Calculated properties

vdW-DF3-opt2 gives PdZn2 in P-3m1, No. 164 a lowest zone-center optical phonon frequency (negative if imaginary) of 92.83 cm-1.
optB88-vdW gives ZnSbP in P3m1, No. 156 (lattice parameters set to HgSbP values) a lowest zone-center optical phonon frequency (negative if imaginary) of 95.00 cm-1.
GGA-PBEsol predicts that KNa2As in Fm-3m has a lowest zone-center optical phonon frequency (negative if imaginary) of 98.50 cm-1.
r²SCAN predicts that CuAgGeS2Te in Cm, No. 8 ((010) biaxial strain, ε = -1.5%) has a lowest zone-center optical phonon frequency (negative if imaginary) of 39.84 cm-1.
DFT-LDA predicts that PbMgSeTe in R3m, No. 160 has a lowest zone-center optical phonon frequency (negative if imaginary) of 66.33 cm-1.
PET-MAD-S 1.6 (machine-learned potential) gives Mg5ZnS2Te4 in P3m1, No. 156 ((0001) biaxial strain, ε∥ = +2.4%, ε⊥ = 0) a lowest zone-center optical phonon frequency (negative if imaginary) of 21.87 cm-1.
r²SCAN predicts that Ga2Al3PBi4 in R3m, No. 160 has a lowest zone-center optical phonon frequency (negative if imaginary) of 27.57 cm-1.
HSE gives Li3BiTe4 in Cmmm, No. 65 a lowest zone-center optical phonon frequency (negative if imaginary) of 40.00 cm-1.
GGA-PBEsol predicts that Zr3Sc3Ru2Pd4 in I4/mmm, No. 139 ((110) biaxial strain, ε∥ = +1.6%, ε⊥ = 0) has a lowest zone-center optical phonon frequency (negative if imaginary) of 66.95 cm-1.
r²SCAN predicts that In2Ga3As4Sb in R3m has a lowest zone-center optical phonon frequency (negative if imaginary) of 34.72 cm-1.
r²SCAN gives Be2LiGaSe4 in I-42m, No. 121 a lowest zone-center optical phonon frequency (negative if imaginary) of 108.2 cm-1.
r²SCAN predicts that SrSi2-type BaSi2 has a lowest zone-center optical phonon frequency (negative if imaginary) of 58.06 cm-1.
HSEsol predicts that In4LaY in F-43m has a lowest zone-center optical phonon frequency (negative if imaginary) of 42.90 cm-1.
HSE gives Sr4ZnIn in P4/mmm, No. 123 (under uniaxial strain of +1.2% in the [001] direction) a lowest zone-center optical phonon frequency (negative if imaginary) of 33.35 cm-1.
r²SCAN predicts that Cd4SSe2Te in R3m, No. 160 ((10-10) biaxial strain, ε = -2%) has a lowest zone-center optical phonon frequency (negative if imaginary) of 21.71 cm-1.
PBEsol+D3 predicts that CdHgZn2Te4 in P-4m2, No. 115 has a lowest zone-center optical phonon frequency (negative if imaginary) of 17.39 cm-1.
GGA-PBEsol gives Sc2InAlN4 in P2/m, No. 10 a lowest zone-center optical phonon frequency (negative if imaginary) of 147.9 cm-1, an average electronic part of the relative permittivity of 8.433 and an orientationally averaged refractive index in the long-wavelength limit of 2.904.
r²SCAN predicts that RuPt5 in Cmmm, No. 65 (lattice parameters set to RuIr5 values) has a lowest zone-center optical phonon frequency (negative if imaginary) of 118.4 cm-1.
GGA-PBEsol predicts that Bi2O2Se in I4/mmm, No. 139 (under 7.5 GPa pressure) has a lowest zone-center optical phonon frequency (negative if imaginary) of 77.00 cm-1, a direction-averaged lattice contribution to the thermal conductivity at 300 K of 6.369 W/m·K, a κ_lat ⊥ c at 300 K of 7.629 W/m·K, a lattice thermal conductivity parallel to c (300 K) of 3.848 W/m·K and a κl,avg (300 K, no isotope scattering) of 6.476 W/m·K. In experiments on Bi2O2Se (I4/mmm) at ambient pressure, the thermal conductivity is 1 W/(m K) (polycrystal, 295 K, measured total). In experiments on Bi2O2Se (I4/mmm) at ambient pressure, the thermal conductivity is 1.74 W/(m K) (single crystal, in the basal plane, 300 K, frequency-domain thermoreflectance) and the thermal conductivity is 0.92 W/(m K) (single crystal, along c, 300 K, frequency-domain thermoreflectance).
r²SCAN predicts that TaVNi2Al2 in P-4m2, No. 115 has a lowest zone-center optical phonon frequency (negative if imaginary) of 133.8 cm-1.
GGA-PBEsol gives BaSrH3I in C2/m (on the lattice of BaSrH3Br) a lowest zone-center optical phonon frequency (negative if imaginary) of 57.25 cm-1, an average electronic part of the relative permittivity of 5.204 and an orientationally averaged refractive index in the long-wavelength limit of 2.281.
GGA-PBEsol gives ordered Hf0.75Ti0.25O2 in C2/m, No. 12 a lowest zone-center optical phonon frequency (negative if imaginary) of 68.65 cm-1, an average electronic part of the relative permittivity of 5.486 and an orientationally averaged refractive index in the long-wavelength limit of 2.342.
PET-MAD-S 1.6 (machine-learned potential) predicts that Hg3BeSe2Te2 in R3m, No. 160 has a lowest zone-center optical phonon frequency (negative if imaginary) of 18.99 cm-1.
HSE03 predicts that YRh in P63/mmc has a lowest zone-center optical phonon frequency (negative if imaginary) of 119.2 cm-1.